Simulation summary

At the LDA level, YHBrI (P63mc) (at 2 GPa) shows a computed E_g^dir of 3.039 eV.

According to PBEsol+U, lead hafnium oxide (Ima2) has a cell volume per atom of 15 Å³ per atom. As measured, PbHfO3 (Pbam) has a volume of 14.10 Å³/atom (100 K, diffraction).

According to r2SCAN, InGa5Sb6 (P3m1) (-2% biaxial strain in the (10-10) plane) (remark: without LO-TO splitting) has a highest optical phonon frequency at Γ of 228 cm-1.

According to r2SCAN, LaAuSO2 (P21) (-1.2% biaxial strain in the (001) plane) has a cell volume per atom of 20 Å³ per atom.

At the PBEsol level, Rb2MgSiS4 (I-42m) shows a cell volume per atom of 25 Å³ per atom.

According to mBEEF, NbCu (P4/mmm) has a DOS within ~0.2 eV of E_F of 0.768 states/eV per atom and a mean Fermi velocity ⟨v_F⟩ of 5.778 10⁵ m/s.

At the r2SCAN level, CaSnAs2 (I-42d) shows a cell volume per atom of 30 Å³ per atom.

According to Hartree-Fock, BaCaZnBi2 (Cmc21) has a computed E_g^dir of 4.927 eV.

According to r2SCAN, Pd3S (Cmcm) (remark: without LO-TO splitting) has a highest optical phonon frequency at Γ of 361 cm-1.

According to r2SCAN, Pt5Au (P4/mmm) (remark: without LO-TO splitting) has a highest optical phonon frequency at Γ of 185 cm-1.

According to optB88-vdW, Mg3Sc3Rh2 (P-62m) has a cell volume per atom of 20 Å³ per atom.

At the r2SCAN level, In2SnS (I-42d) shows an arithmetic mean of the Voigt and Reuss shear moduli of 17.77 GPa, a Hill Young's modulus E_H of 46.95 GPa, a C11 of 55.51 GPa, a C12 of 38.37 GPa, a C13 of 35.58 GPa and a C33 of 62.61 GPa.